Co5Pd in P-3m1, at 15 GPa / r2SCAN / lattice constant a: 2.500 Å / lattice constant c: 12.10 Å / density: 10.16 g/cm³ / mean distance to the nearest neighbour: 2.426 Å / shortest distance from Co to its first shell of neighbours: 2.404 Å / longest distance from Co to its first shell of neighbours: 2.601 Å
In3 Sb2 Te6 Y1 in Cm, No. 8 / HSE06 / lattice constant a: 7.578 Å / lattice constant b: 13.13 Å / lattice constant c: 8.690 Å / density: 5.795 g/cm³ / mean distance to the nearest neighbour: 3.067 Å / β of the conventional cell: 107.0 °
barium carbonate in Imm2, No. 44 / HSE06 / lattice constant a: 4.138 Å / lattice constant b: 7.220 Å / lattice constant c: 5.416 Å / density: 4.050 g/cm³ / mean distance to the nearest neighbour: 1.569 Å [lab value: BaCO3 (witherite, Pnma): density 4.3 g/cm³]
Sn2GeS3Se3 in P3m1 / r²SCAN+D3(BJ) / lattice constant a: 3.666 Å / lattice constant c: 18.25 Å / density: 5.027 g/cm³ / mean distance to the nearest neighbour: 2.578 Å
Al2AsSb in P-4m2 / r2SCAN / lattice constant a: 4.192 Å / lattice constant c: 5.936 Å / density: 3.990 g/cm³ / mean distance to the nearest neighbour: 2.537 Å / shortest distance from Sb to its first shell of neighbours: 2.636 Å / longest distance from Sb to its first shell of neighbours: 2.636 Å
C1 Hf2 Zr1 in C2/m, No. 12 / r2SCAN / lattice constant a: 5.664 Å / lattice constant b: 9.781 Å / lattice constant c: 3.285 Å / density: 10.31 g/cm³ / mean distance to the nearest neighbour: 2.269 Å / mean distance from Zr to its 2 nearest neighbours: 2.307 Å
barium disilicide in P4_332, No. 212 / r2SCAN / lattice constant a: 6.736 Å / density: 4.205 g/cm³ / mean distance to the nearest neighbour: 2.765 Å [lab value: a = 6.715 Å; BaSi2 (orthorhombic BaSi2 type, Pnma): density 3.54 g/cm³]
NiCuAg3 in Cm, at 4 GPa / r2SCAN / lattice constant a: 8.553 Å / lattice constant b: 3.855 Å / lattice constant c: 5.997 Å / density: 10.36 g/cm³ / mean distance to the nearest neighbour: 2.652 Å / shortest distance from Ni to its first shell of neighbours: 2.646 Å
Cs5HF4 in C2/m / r2SCAN / lattice constant a: 14.24 Å / lattice constant b: 4.285 Å / lattice constant c: 10.52 Å / density: 4.410 g/cm³ / mean distance to the nearest neighbour: 3.012 Å / β of the conventional cell: 119.6 °
BaNi3Zn2 in P6/mmm / r2SCAN / lattice constant a: 5.405 Å / lattice constant c: 3.832 Å / density: 7.607 g/cm³ / mean distance to the nearest neighbour: 2.579 Å
copper metasilicate in Pmma, No. 51 / r²SCAN+D3(BJ) (remark: not the ground state) / lattice constant a: 8.599 Å / lattice constant b: 2.829 Å / lattice constant c: 4.622 Å / density: 4.124 g/cm³ / mean distance to the nearest neighbour: 1.683 Å / shortest distance from O to its first shell of neighbours: 1.615 Å [lab value: a = 8.774, b = 2.833, c = 4.636 Å (orthorhombic, CuGeO3 type, powder, standard setting, X-ray diffraction, on the paper's own axes)]
As2 Ga5 P2 Sb1 in R3m, No. 160, +1% equibiaxial strain in (10-10) / r2SCAN / lattice constant a: 4.005 Å / lattice constant c: 49.73 Å / density: 4.882 g/cm³ / mean distance to the nearest neighbour: 2.428 Å / shortest distance from Ga to its first shell of neighbours: 2.365 Å / longest distance from Ga to its first shell of neighbours: 2.665 Å
Cd1 I6 Pb2 in P-31m, No. 162, at 1.5 gigapascals / HSE06+D3 / lattice constant a: 7.660 Å / lattice constant c: 6.754 Å / density: 6.234 g/cm³ / mean distance to the nearest neighbour: 3.043 Å / shortest distance from I to its first shell of neighbours: 3.002 Å / longest distance from I to its first shell of neighbours: 3.187 Å
In1 O8 Sc1 W2 in P-3m1, No. 164 / HSE06 / lattice constant a: 5.843 Å / lattice constant c: 7.568 Å / density: 4.864 g/cm³ / mean distance to the nearest neighbour: 1.896 Å
rutile HfO2 in P42/mnm, at 2.5 GPa / r2SCAN / lattice constant a: 4.817 Å / lattice constant c: 3.213 Å / density: 9.375 g/cm³ / mean distance to the nearest neighbour: 2.078 Å / mean distance from the Hf site to its 6 nearest neighbours: 2.082 Å [lab value: HfO2 (tetragonal, P42/nmc) at ambient pressure: density 10 g/cm³ (high-temperature form)]
Al5 N3 O3 in Pmm2, No. 25 / r2SCAN / lattice constant a: 3.058 Å / lattice constant b: 9.285 Å / lattice constant c: 4.369 Å / density: 3.011 g/cm³ / mean distance to the nearest neighbour: 1.792 Å / mean distance from Al to its 4 nearest neighbours: 1.846 Å